{"formula": "orthorhombic BiK₂NbO₆", "sg": "Pmm2", "xc": "DFT-PBEsol", "remark": "without LO-TO splitting", "top optical phonon [cm-1]": 688}
{"formula": "trigonal Ga₃InSe₃Te", "sg": "P3m1", "case": "pressure: 1.5 GPa", "xc": "MACE-MPA-0+D3(BJ) (machine-learned potential)", "remark": "without LO-TO splitting", "top optical phonon [cm-1]": 288}
{"formula": "monoclinic Hf₄PtZn", "sg": "C2/m", "xc": "SevenNet-0 (machine-learned potential)", "remark": "without LO-TO splitting", "top optical phonon [cm-1]": 142}
{"formula": "cubic Ge₃Si₅", "sg": "P-43m", "xc": "DFT-PBEsol", "remark": "without LO-TO splitting", "top optical phonon [cm-1]": 466}
{"formula": "FeRhPdNi", "sg": "Pmmm", "xc": "DFT-PBE", "remark": "without LO-TO splitting", "top optical phonon [cm-1]": 236}
{"formula": "WC-type niobium(III) nitride", "case": "uniaxial strain ∥ [0001]: -1%", "xc": "MACE-MPA-0 (machine-learned potential)", "remark": "without LO-TO splitting", "top optical phonon [cm-1]": 552}
{"formula": "orthorhombic Al₄AsP₂Sb", "sg": "Amm2", "xc": "GFN1-xTB (tight binding)", "remark": "without LO-TO splitting", "top optical phonon [cm-1]": 414}
{"formula": "rhombohedral Al₂BaO₆Zr", "sg": "R32", "case": "pressure: 2 GPa", "xc": "rigid-ion Morse (force field)", "remark": "without LO-TO splitting", "top optical phonon [cm-1]": 879}
{"formula": "orthorhombic Re₂W", "sg": "Fmmm", "xc": "DFT (r2SCAN)", "remark": "without LO-TO splitting", "top optical phonon [cm-1]": 194}
{"formula": "trigonal AlAsGaSb", "sg": "P3m1", "case": "(0001) plane strained biaxially by +2%, remaining dimensions unchanged", "xc": "PET-OMAD-S (machine-learned potential)", "remark": "without LO-TO splitting", "top optical phonon [cm-1]": 302}
{"formula": "trigonal CdHgSe₃Zn", "sg": "P3m1", "xc": "DFT-PBEsol", "remark": "without LO-TO splitting", "top optical phonon [cm-1]": 216}
{"formula": "β-tungsten silicide", "case": "(0001) plane strained biaxially by -4.5%, remaining dimensions unchanged", "observed": "WSi2 (I4/mmm): highest zone-centre phonon 450 cm⁻¹ (film, Raman scattering)", "xc": "DFT-PBE", "remark": "without LO-TO splitting", "top optical phonon [cm-1]": 482}
{"formula": "Si3Ge2Sn", "sg": "P3m1", "case": "+2.4% biaxial strain in the (0001) plane", "xc": "PET-OMat-S (machine-learned potential)", "remark": "without LO-TO splitting", "top optical phonon [cm-1]": 403}
{"formula": "rock-salt LuBi", "sg": "Fm-3m", "case": "+1.6% uniaxial strain along [111], other dimensions held", "xc": "MACE-MPA-0 (machine-learned potential)", "remark": "without LO-TO splitting", "top optical phonon [cm-1]": 111}
{"formula": "hexagonal Br₂KPZr", "sg": "P-6m2", "xc": "DFT-PBEsol", "remark": "without LO-TO splitting", "top optical phonon [cm-1]": 322}
{"formula": "trigonal Al₂CdO₆Sn", "sg": "P-3m1", "case": "under biaxial strain of -0.75% in the (0001) plane", "xc": "r2SCAN+D3(BJ)", "remark": "without LO-TO splitting", "top optical phonon [cm-1]": 939}
{"formula": "monoclinic AlLa₂O₆Ru", "sg": "C2/m", "xc": "MACE-MPA-0 (machine-learned potential)", "remark": "without LO-TO splitting", "top optical phonon [cm-1]": 615}
{"formula": "orthorhombic platinum monosilicide", "xc": "DFT-PBEsol", "remark": "without LO-TO splitting", "top optical phonon [cm-1]": 405}
{"formula": "Co2CrSi", "sg": "Fm-3m", "xc": "DFT (LDA)", "remark": "without LO-TO splitting", "top optical phonon [cm-1]": 331}
{"formula": "tungsten(IV) sulfide (WS₂)", "case": "nanosheet, in the unit cell of WSe₂", "xc": "DFT (r2SCAN)", "remark": "without LO-TO splitting", "top optical phonon [cm-1]": 413}
{"formula": "monoclinic Co₂NiS₂Sn₂", "sg": "C2/m", "xc": "DFT-PBE", "remark": "without LO-TO splitting", "top optical phonon [cm-1]": 388}
{"formula": "hexagonal close-packed nickel", "case": "under biaxial strain of -1.5% in the (0001) plane", "xc": "revPBE", "remark": "without LO-TO splitting", "top optical phonon [cm-1]": 253}
{"formula": "rhombohedral CsF₄Lu", "sg": "R-3m", "case": "in the unit cell of RbLuF₄", "xc": "DFT-PBEsol", "remark": "without LO-TO splitting", "top optical phonon [cm-1]": 535}
{"formula": "monoclinic NbS₇SeW₃", "sg": "Pm", "xc": "GFN1-xTB (tight binding)", "remark": "without LO-TO splitting", "top optical phonon [cm-1]": 430}